When ScHf4Ir3Pt2Sn2Bi2Te (Imm2, orthorhombic) is calculated with HSE, the calculated band gap is 0.65 eV.
When NaBiGeS4 (P4/nnc) is calculated with r2SCAN+rVV10, the calculated band gap is 1.49 eV.
We ran HSE on chalcopyrite CdSnAs2 and found that its calculated band gap is 0.22 eV. In the lab, it shows a band gap of 0.26 eV (chalcopyrite, 298 K).
When RbBaTiNbO6 (P4mm, tetragonal) is calculated with HSE, the calculated band gap is 2.13 eV.
When SmEr9Bi2Pt2Sn7Ge2SiO42 (C2/m, monoclinic) is calculated with HSE (remark: 4f levels left out), the calculated band gap is 4.55 eV.
We ran HSE on Bi4Ti3O12 (Aea2) and found that its calculated band gap is 3.94 eV. As measured, it has a band gap of 3.33 eV (orthorhombic layered perovskite (Aurivillius), powder, UV-vis diffuse reflectance spectroscopy).
We ran HSE on Th3As4 (I-43d) and found that its calculated band gap is 0.59 eV. Experimentally, it has a band gap of 0.43 eV (experimental value quoted from the Gmelin handbook).
When Cs4In4O7 (C2, monoclinic) is calculated with HSE, the calculated band gap is 2.73 eV.
When CuPt3BS5 (P222_1, orthorhombic) is calculated with r²SCAN, the calculated band gap is 0.55 eV.
When ZnSn2O5 (Cmcm, orthorhombic) is calculated with HSE, the calculated band gap is 2.81 eV.
We ran r²SCAN on PrHg6 (P4/mmm, tetragonal) (remark: 4f levels left out) and found that its calculated band gap is 0.00 eV.
We ran HSE on Sm6BeI12 (R-3, rhombohedral) (remark: 4f levels left out) and found that its calculated band gap is 0.75 eV.
When Ca2IrNbO6 (P2_1/c, monoclinic) is calculated with HSE, the calculated band gap is 2.52 eV.
When stannite-type Cu2CdSiTe4 is calculated with r²SCAN, the calculated band gap is 0.73 eV.
We ran HSE on BaZrN2 (P4/nmm, tetragonal) and found that its calculated band gap is 2.10 eV. As measured, it has a band gap of 1.97 eV (polycrystal, optical absorption edge).
We ran HSE on zinc-blende GeSi and found that its calculated band gap is 1.08 eV. When Si0.5Ge0.5 (alloy, amorphous) is measured, the optical gap is 1.43 eV (film, hydrogenated a-Si,Ge:H, about 50 at.% Ge, magnetron sputtered, Tauc plot).
We ran HSE on GaAlI4 (P2_12_12_1, orthorhombic) and found that its calculated band gap is 4.04 eV.
When MoBO3 (R-3c) is calculated with PBE0, the calculated band gap is 3.87 eV.
When CoIr2S4 (Fd-3m, cubic) is calculated with r2SCAN+rVV10, the calculated band gap is 0.54 eV.
When ZnAl (I4_1md, tetragonal) is calculated with r²SCAN, the calculated band gap is 0.00 eV.
When Rb2TiAs2 (Ibam, orthorhombic) is calculated with HSE, the calculated band gap is 0.92 eV.
When MgBe3Se4 (I-42m, tetragonal) is calculated with HSE, the calculated band gap is 3.53 eV.
We ran HSE on RaTaNbSe4 (Pm, monoclinic) and found that its calculated band gap is 0.14 eV.
When ZrNbCN (P4/nmm, tetragonal) is calculated with r²SCAN, the calculated band gap is 0.00 eV.